DFT results

- FePtTe4 (P2/m, no. 10): r²SCAN+rVV10 size of the spin moment per iron atom with spin-orbit interaction included 2.19 μ_B
- Co3FeGa2(10-10) slab (P-3m1, no. 164), outermost layer FeCo2Ga, subsurface Co2Ga2: DFT (r2SCAN) site-projected magnetic moment of the outermost Fe atoms 3.11 μ_B, site-projected magnetic moment of the outermost Co atoms 1.63 μ_B
- beta-TaON (P21/c), neutral N vacancy, N-rich: DFT (r2SCAN) formation energy without structural relaxation 3.55 eV
- InAl3P4 (P-43m), In vacancy: r²SCAN with HSE06 band edges (remark: further charges may be stable) zero-phonon line for electron capture in charge state +3 1.44 eV, relaxation energy for electron capture in charge state +3 0.24 eV, average phonon energy for electron capture in charge state +3 19 meV, lower bound on the electron–phonon coupling strength (Huang–Rhys S) for electron capture at defect charge +3 12.4, classical barrier for electron capture by multiphonon emission at a center of charge +3 1.54 eV, peak emission energy Eem for electron capture at charge +3 (if radiative) 1.21 eV
- La2O7Si2 (C2/m, no. 12), europium-on-lanthanum substitution (Eu_{La}): r²SCAN with HSE06 band edges zero-phonon line (ZPL) for hole capture at q = -1 3.82 eV, dFC (hole capture, initial charge state -1) 1.09 eV, average phonon energy ⟨ħω⟩ for hole trapping at a defect of charge -1 58 meV, lower bound on the Huang–Rhys factor S for hole capture in charge state -1 18.8, classical hole capture barrier from the configuration coordinate diagram (initial charge -1) 1.70 eV, PL band maximum ħω_max for radiative capture of a VBM hole in charge state -1 2.73 eV
- quartz (O2Si) (P3_221, no. 154), carbon–fluorine defect pair (C_{O}–F_{i}): DFT (r2SCAN) (remark: C_O–F_i(-3) can rearrange into a lower defect; C_O–F_i(-3) may not be converged; C_O–F_i can rearrange into a lower defect) (3-/-) thermodynamic transition level above the valence band edge 5.37 eV
- Cu2CdSiTe2Se2 (Fmm2), Te vacancy: r²SCAN+rVV10 with HSE06 band edges (2-/0) thermodynamic transition level above the valence band edge 1.04 eV, (2-/0) thermodynamic transition level below the conduction band edge 0.14 eV
- ordered Mg0.5Hg0.5Se (P3m1, no. 156), hydrogen in an interstitial position (H_{i}), under the most favorable growth conditions for the defect: r²SCAN+rVV10 with HSE06 band edges formation energy (EF = Eg/2) 1.15 eV
- cuprite (Cu2O), chlorine–vacancy defect pair (Cl_{O}–V_{Cu}): hybrid DFT (HSE06) E_bind for Fermi energy at mid-gap (energy released on pairing) 1.99 eV
- BaCuSb (P6_3/mmc, no. 194), neutral copper monovacancy (V_{Cu}), Cu-rich: r²SCAN+rVV10 E_f 0.2 eV
- Ba4O12TiZr3(101) slab (P4/mmm, no. 123), outermost layer a half-occupied layer of BaO, subsurface ZrO2, BaO and TiO2, from the bulk band edges: DFT (r2SCAN) ionization potential (IP) 4.9 eV
- body-centered cubic Nb(110) slab, outermost layer Nb, subsurface Nb: DFT (r2SCAN) E_vac − EF 4.6 eV [observed: work function 4.63 eV ((110) face)]
- HfO2 (Pca2_1, no. 29), strontium–tantalum defect pair (Sr_{Hf}–Ta_{Hf}): hybrid DFT (HSE06) (remark: the host may rearrange around Sr_Hf–Ta_Hf(+2); the host may rearrange around Sr_Hf(+2)) E_bind for Fermi level at the host's own trapped hole's level (energy released on pairing) -0.13 eV
- Ge3N4 (P31c, no. 159), antimony-on-germanium substitution (Sb_{Ge}), 6c lattice site at (0.08, 0.51, 0) in reduced coordinates: r²SCAN with HSE06 band edges N_unpaired (q = +1) 0.00, N_unpaired (q = 0) 1, N_unpaired (q = -1) 0.00
- wolframite-type GaO4Ta, hydrogen in an interstitial position (H_{i}): r²SCAN with HSE06 band edges (remark: further charges may be stable) (0/+) thermodynamic transition level above the valence band edge 4.52 eV, (0/+) thermodynamic transition level below the conduction band edge 0.62 eV
- Ba2Ir3O9 (I23, no. 197), isolated Sr solute atom: DFT (r2SCAN) (remark: it replaces Ba) dissolution enthalpy under solute-saturated conditions 0.29 eV, solute misfit volume -2.0 Å³ per solute atom
- Ti2VO5 (C2/c), (100) surface, ending in VO over O, from the bulk band edges: hybrid DFT (HSE06) ionization potential (IP) 4.2 eV
- LaPt3Ga4 (P4/mmm), (100) surface, ending in half a plane of Pt2Ga2 over LaPtGa2: DFT (r2SCAN) direction-averaged surface stress (tensile positive) 0.3 N/m
- PuS(10-11) slab (R-3m, no. 166), outermost layer a half-occupied layer of Pu, subsurface S: DFT (r2SCAN) E_vac − EF 2.5 eV
- cubic double perovskite Ba2O6ScTa, pair of Sc_Ta and Ta_Sc antisite defects, charge: 0: DFT (r2SCAN) energy cost of swapping two nearby atoms 0.94 eV
- m-O2Zr, silicon–fluorine defect pair (Si_{Zr}–F_{i}): DFT (r2SCAN) (remark: some electrons of Si_Zr–F_i(-3) may be the host's own; Si_Zr–F_i can rearrange into a lower defect) metastable (3-/2-) thermodynamic transition level above the valence band edge 4.26 eV
- Cd2P4SiSn(101) slab (I-4, no. 82), outermost layer a half-occupied layer of P, subsurface Cd, from the bulk band edges: hybrid DFT (HSE06) conduction band minimum below the vacuum level 3.9 eV
- maricite-type AgMgO4V, excess electron self-trapped as a small polaron: DFT (r2SCAN) trapping energy E_trap 0.63 eV, trap level below the conduction band edge 1.46 eV, lattice distortion energy 0.83 eV, activation energy for hopping 0.26 eV
- Bi2CaO6Pd(10-14) slab (R3, no. 146), outermost layer O, subsurface O, O and 2 Bi, from the bulk band edges: hybrid DFT (HSE06) conduction band minimum below the vacuum level 4.3 eV